DFT results

Formula	Symmetry	System	Method	Remark	Formation energy [eV per atom]	measured
Cd$_3$Se$_2$Te	P3m1, No. 156	P3m1 atomic arrangement with 17% mixed pairs	PET-OMat-S (machine-learned potential)	-	-0.56	-
ilmenite-type LiO$_3$Ta	-	-	GGA-PBE	-	-2.69	LiO3Ta (rhombohedral, R3c): formation enthalpy = -1416 kJ/mol, or -2.935 eV/atom (powder, 298 K, oxide melt solution calorimetry with thermochemical cycle)
magnesium tin oxide (MgSnO$_2$)	P3m1, No. 156	-	LDA	-	-1.79	-
Ge$_8$SSe$_4$Te$_3$	Pm, No. 6	-	r²SCAN	doubtful: it includes the strain energy of another functional's geometry	-0.10	-
AuBiTe2	P3m1	-	PET-OMAD-S (machine-learned potential)	-	0.08	-
GaInNSb	R3m, No. 160	-	GGA-PBE	-	0.14	-
sodium rubidium fluoride (Na$_3$RbF$_4$)	Imma, No. 74	Imma atomic arrangement with 50% mixed pairs	MS2	doubtful: it includes the strain energy of another functional's geometry	-2.48	-
wurtzite ZnS	P63mc	started as wurtzite	rSCAN	doubtful: it includes the strain energy of another functional's geometry	-0.98	ZnS (phase not stated): formation enthalpy = -202.9 kJ/mol (298 K)